| formula | space group | system | theory | result | measured |
|---|---|---|---|---|---|
| rhombohedral LiLuO2 | #166 | - | HSE06 | calculated direct band gap 6.38 eV | - |
| Tl2LaBr5 | Cmcm | - | r2SCAN+rVV10 | average volume per atom 34.3 Å^3/atom | - |
| β-yttrium pyrosilicate | #12 | - | PBE | average volume per atom 13.3 Å^3/atom | volume 12.92 Å³/atom (280 K, diffraction) |
| monoclinic YFe3CoB4 | #11 | non-spin-polarized | r2SCAN | ΔHf -0.30 eV/atom | - |